Computed values

crystal; space group; system; functional; remark; result; expt.
Ag₅Ni₄; I4/mmm, tetragonal; -; EAM (force field); without LO-TO splitting; highest zone-center phonon 254 cm⁻¹; -
RbKZnS; F4̄3m, cubic; -; DFT-PBEsol; -; electron effective mass 0.40 electron masses; -
chalcopyrite CuGaTe₂; I4̄2d, tetragonal; -1.5% uniaxial strain along [100]; optB88-vdW; -; hole mass (harmonic mean over directions) 0.110 m_e; CuGaTe2 (I-42d): hole mass = 0.65 m_e (powder, doped, 300 K, density-of-states mass from measured Seebeck and Hall data)
TlInCuCl₂Br₂; Cmmm, orthorhombic; -; WC; doubtful: the average over energy may be far from the value at the Fermi level itself, and can even change the other way; density of states within about 0.4 eV of the Fermi level 0.460 states/eV per atom; -
CuAl₃P₂Te₂; P4̄m2, tetragonal; -; DFT-HSE06; -; formation energy -0.6 eV per atom; -
BeCN₂; I4̄2d, tetragonal; +1.5% biaxial strain in the (001) plane; mBEEF; -; calculated band gap 5.3 eV; -
MnF₂; P4/nbm, tetragonal; -; LMBJ; -; largest spin moment on one atom 4.722 μB; MnF2 (rutile, P42/mnm): ordered moment = 5 μB (for Mn)
Ba2CoZnO2S2; P3m1; -; DFT-HSE06; -; "density 4.802 g/cm³; mean distance to the nearest neighbour 2.183 Å; lattice constant a 4.062 Å; lattice constant c 11.98 Å"; -
HfNbS₄; P3̄m1, trigonal; -; rVV10; -; "elastic constant C33 49.43 GPa; elastic constant C44 12.71 GPa; Poisson's ratio (Hill average) 0.234"; -
CsAg2AuS2; C2/c; on the lattice of RbAg2AuS2; DFT-PBEsol; -; calculated band gap 1.6 eV; -
MnGeO2; Cmc21; +1% biaxial strain in the (010) plane; rev-vdW-DF2; -; "largest spin moment on one atom 4.126 μB; energy relative to the unstrained cell 0.719 meV/atom; mean in-plane stress, positive in tension 1.077 GPa"; -
MnGeBr4; C2/m; -; LDA+U; -; magnetic moment 0.8 μB per atom; -
SrCuSb; P6₃/mmc, hexagonal; -; vdW-DF3-opt1; -; density of states within about 0.2 eV of the Fermi level 0.159 states/eV per atom; -
HfTaO₄; P4/nmm, tetragonal; at 5 GPa; CHGNet 0.3.0 (machine-learned potential); -; volume 11 Å³ per atom; -
ordered Hf₀.₅Zr₀.₅C; P6̄m2, hexagonal; -; DFT-PBEsol; -; "density of states within about 0.4 eV of the Fermi level 0.175 states/eV per atom; energy relative to the P63/mmc order 5.962 meV/atom"; -
RbNaGeF₆; P312, trigonal; -; DFT-HSE06; -; electron effective mass 0.61 electron masses; -